Calculated properties

formula & space group & case & theory & remark & result & experiment \\
\hline
VNbC2 & P-6m2 & neutral Nb vacancy, 36-atom cell, from the pure elements & PBEsol & - & formation energy 4.1 eV & - \\
NbWTe₂Se₂ & - & freestanding sheet & r2SCAN & doubtful & density of states within about 0.4 eV of the Fermi level 0.500 states/eV per atom & - \\
indium gallium aluminum arsenide (InGaAlAs$_3$) & P3m1 & (11-20) face, 8.3 Å film & revPBE+D3(BJ) & - & ionization energy 5.0 eV & - \\
intermetallic NiAl & - & slab cut parallel to the (110) plane, about 12 Å thick & r2SCAN & - & density of states within about 0.2 eV of the Fermi level 0.461 states/eV per atom & - \\
intermetallic CoFe$_3$ & P4/mmm & (110) face, 5.9 Å film & PBEsol & - & density of states within about 0.2 eV of the Fermi level 0.862 states/eV per atom; spin polarisation near the Fermi level -48.37 %; largest spin moment on one atom 2.678 μB & - \\
MnBi$_2$Se$_2$Te$_2$ & R3m & - & MACE-MPA-0+D3(BJ) (machine-learned potential) & - & formation energy -0.3 eV per atom & - \\
intermetallic RhCu$_2$Al$_2$ & R3m & silicon-on-aluminum substitution (Si$_{Al}$) (next to 6 Al, 3 Cu and 3 Rh), 12.5% Si & PBEsol & - & density of states within about 0.4 eV of the Fermi level 0.466 states/eV per atom & - \\
Ti$_4$CN$_3$ & C2/m & (010) face, 7.5 Å film & r2SCAN & - & work function 3.2 eV & - \\
A-Gd$_2$O$_3$ & - & (0001) face, 5.8 Å film & MACE-MPA-0+D3(BJ) (machine-learned potential) & - & surface energy 1.1 J/m² & - \\
zinc blende AlN & - & (110) face, 9.3 Å film & HSE06 & - & calculated smallest direct gap 4.077 eV & AlN (F-43m): smallest direct gap = 5.93 eV (film, spectroscopic ellipsometry) \\
intermetallic AuAg & P-6m2 & (11-20) face, 7.3 Å film & EAM (force field) & - & surface energy 1.1 J/m² & - \\
ZrPtSi & Pnma & (010) surface, 5.9 Å film & PBE & - & surface energy 2.2 J/m² & - \\
calcium silver phosphide (CaAgP) & P-62m & (10-10) face, 6.0 Å film & PET-MAD-S 1.6+D3(BJ) (machine-learned potential) & - & surface energy 1.4 J/m² & - \\
Cd2Zn2SiGeS8 & C2/m & Al substituting for Ge, 1 in 4 & PET-OMat-S (machine-learned potential) & - & substitution energy -2.0 eV & - \\
cubic K$_2$SnCl$_6$ & Fm-3m & - & PET-MAD-S 1.6 (machine-learned potential) & - & formation energy -1.7 eV per atom & formation enthalpy = -1477 kJ/mol (298 K) \\
HfSSe & P2/m & atomically thin sheet, 2 layers & optB88-vdW & - & calculated band gap 0.7 eV & - \\
In$_3$P$_2$As & Imm2 & (100) face, 6.3 Å film & HSE06@PBE & - & ionization energy 5.4 eV & - \\
face-centered cubic Au & - & (110) face, 7.2 Å film & PBEsol & - & mean distance to the nearest neighbour 2.806 Å; distance between the film's outermost nuclei 5.607 Å; shortest distance between two atoms 2.803 Å & - \\
ilmenite CdSnO$_3$ & R-3 & (11-20) face, 8.2 Å film & AM05 & - & ionization energy 6.8 eV & - \\
Zr$_4$TeS$_3$Se$_4$ & - & atomically thin sheet & PBE & doubtful & electron affinity 5.2 eV & - \\
CaAgNiP2 & I-4m2 & (100) surface, 8.1 Å film & PBEsol & - & work function 3.5 eV & - \\
Li$_2$CuMoWO$_8$ & P1 & neutral lithium vacancy (V$_{Li}$) (site 2 of 2), 26-atom cell & r2SCAN & - & mean outward shift of the defect site's first shell of neighbours 0.064 Å; largest shift of a host atom 0.346 Å & - \\
CoPtSi2 & Pmc21 & (010) surface, 17.7 Å film & PBEsol & - & work function 4.8 eV & - \\
Bi$_2$Sb$_2$SeTe$_5$ & Cm & atomically thin sheet, 2 layers & HSE06@PBE & doubtful & electron affinity 4.4 eV & - \\